Compound & Space group & System & measured & Functional & Remark & Result \\
\hline
Hf₅Al & No. 189 & - & - & DFT-PBEsol & - & DOS near EF (about ±0.4 eV) 0.781 states/eV per atom \\
Nb₆WRh & No. 139 & neutral Nb vacancy (V_{Nb}) (8-fold site), calculated in a cell of 32 atoms & - & DFT-r2SCAN & - & mean outward NN displacement Δr around the defect -0.058 Å; maximum host-atom displacement 0.061 Å \\
Ga3Al2N4P & Cm & Hg substituting for Al (site 1 of 2), 1 in 6 & - & RS-DDH & doubtful & M_tot per cell 0.000 Bohr magnetons; largest single-site spin moment (m_max) 0.000 Bohr magnetons \\
BaNbNiAs₂ & No. 119 & neutral Ba vacancy (V_{Ba}), calculated in a cell of 25 atoms & - & DFT-HSE06 & - & DOS near EF (about ±0.4 eV) 0.420 states/eV per atom \\
Na3InSb2 & P21/c & - & - & SevenNet-l3i5 (machine-learned potential) & - & E_form -0.40 eV/atom \\
CaPt3P & I4mm & - & CaPt3P (antiperovskite-based tetragonal, P4/nmm): band gap 0 eV (a metal, no gap) & DFT-HSE06 & - & calculated band gap 0.00 eV \\
D03 Fe₃Ga & - & Mn incorporated on the Ga sublattice (Mn_{Ga}), 1 of 8 replaced & - & DFT (LDA) & - & DOS near EF (about ±0.4 eV) 1.159 states/eV per atom; electron spin polarization in an energy window around EF -14.50 %; M_tot per cell 49.76 Bohr magnetons; largest single-site spin moment (m_max) 2.391 Bohr magnetons \\
SnGe₁₂Si₃ & No. 156 & - & - & DFT-HSE06 & - & calculated widest band gap in the vicinity of the Fermi level 0.214 eV; calculated occupied-unoccupied gap 0.214 eV \\
YPd2Sb & P63/mmc & (11-20) surface, 11.3 Å film & - & DFT-HSE06 & doubtful: it includes the strain energy of another functional's geometry & surface energy γ 1.16 J/m2 \\
CoCuAl & No. 156 & neutral Cu vacancy (V_{Cu}), calculated in a cell of 27 atoms & - & DFT-PBEsol & - & DOS near EF (about ±0.4 eV) 0.852 states/eV per atom; electron spin polarization in an energy window around EF -39.66 %; M_tot per cell 9.082 Bohr magnetons; largest single-site spin moment (m_max) 1.072 Bohr magnetons \\
Sr₂Au₂PAs & No. 187 & neutral P antisite on the As site (P_{As}), 24-atom host supercell, chemical potentials taken from the elemental phases & - & MACE-MPA-0 (machine-learned potential) & - & E_form 0.05 eV \\
AgHgF6 & P-1 & neutral Hg interstitial, 32-atom cell & - & SOGGA11 & doubtful: the average over energy may be far from the value at the Fermi level itself, and can even change the other way & DOS near EF (about ±0.4 eV) 0.246 states/eV per atom \\
Cs₂Ge₃Te₅ & No. 12 & - & - & DFT-PBEsol & - & isotropic shear modulus μ (Hill approximation) 7.24 GPa; Young's modulus (Voigt–Reuss–Hill average) 19.22 GPa; Voigt-Reuss-Hill Poisson ratio ν_VRH 0.327; polycrystalline longitudinal elastic wave velocity vl 2.373 km/s; polycrystalline shear wave velocity 1.202 km/s; Debye characteristic temperature from elastic data 120.2 K \\
Y₆SbP₂S₃ & No. 12 & Te incorporated on the P sublattice (Te_{P}), doped with 12.5% tellurium & - & AM05 & - & DOS near EF (about ±0.4 eV) 0.340 states/eV per atom \\
Ag2CdSnS4 & Pm & - & - & DFT-HSE06 & - & calculated widest band gap in the vicinity of the Fermi level 0.588 eV; calculated occupied-unoccupied gap 0.588 eV \\
TaNb₂Mo₅C₈ & No. 6 & - & - & DFT-HSE06 & - & DOS near EF (about ±0.4 eV) 0.383 states/eV per atom \\
Ga₂GeO₅(0 1 0) surface & No. 63 & 9.8-Å-thick slab & - & DFT-HSE06 & - & average distance from each atom to its closest neighbor 1.848 Å; slab thickness between the outermost nuclei 8.806 Å; minimum atomic pair distance r_min 1.734 Å \\
YCuSe2 & P21/c & neutral Li interstitial, 32-atom cell, from the pure elements & - & DFT-r2SCAN & - & E_form 0.25 eV \\
Heusler FeCo₂Ge & - & Pt incorporated on the Ge sublattice (Pt_{Ge}), 1 of 8 replaced & - & DFT-r2SCAN & - & DOS near EF (about ±0.4 eV) 0.343 states/eV per atom; electron spin polarization in an energy window around EF -1.18 %; M_tot per cell 47.29 Bohr magnetons; largest single-site spin moment (m_max) 3.119 Bohr magnetons \\
HfPo & P63/mmc & - & volume 23.95 Å³/atom (diffraction) & WC & - & atomic volume 25.0 Å3/atom \\
IrPtNi₄Al₆ & No. 1 & Hg incorporated on the Al sublattice (Hg_{Al}) (site 4 of 6), 1 of 18 replaced & - & DFT (LDA) & - & DOS near EF (about ±0.4 eV) 0.387 states/eV per atom \\
TiCu₂Al & No. 99 & neutral Ti vacancy (V_{Ti}) (site 3 of 3), 48-atom host supercell, chemical potentials taken from the elemental phases & - & MACE-MPA-0 (machine-learned potential) & - & E_form 2.40 eV \\
CaPd₂SiP & No. 107 & neutral Si vacancy (V_{Si}), calculated in a cell of 25 atoms & - & DFT-r2SCAN & - & mean outward NN displacement Δr around the defect 0.127 Å; maximum host-atom displacement 0.159 Å \\
HfZr₃NbN₅ & No. 44 & - & - & DFT-PBEsol & - & atomic volume 11.4 Å3/atom \\